Simulation summary

| Formula | Symmetry | Functional | Volume per atom [Å3/atom] | expt. |
|---|---|---|---|---|
| TiCo2InN | P4/mmm | SevenNet-l3i5 (machine-learned potential) | 12.3 | - |
| hexagonal disilver oxide | P-3m1 | DFT-r2SCAN | 14.2 | Ag2O (Pn-3m): volume 17.50 Å³/atom (diffraction) |
| YCo3B2 | P6/mmm | DFT-PBE | 10.9 | volume 11.18 Å³/atom (diffraction) |
| HfCoIrSi2 | Cmme | DFT-PBEsol | 14.1 | - |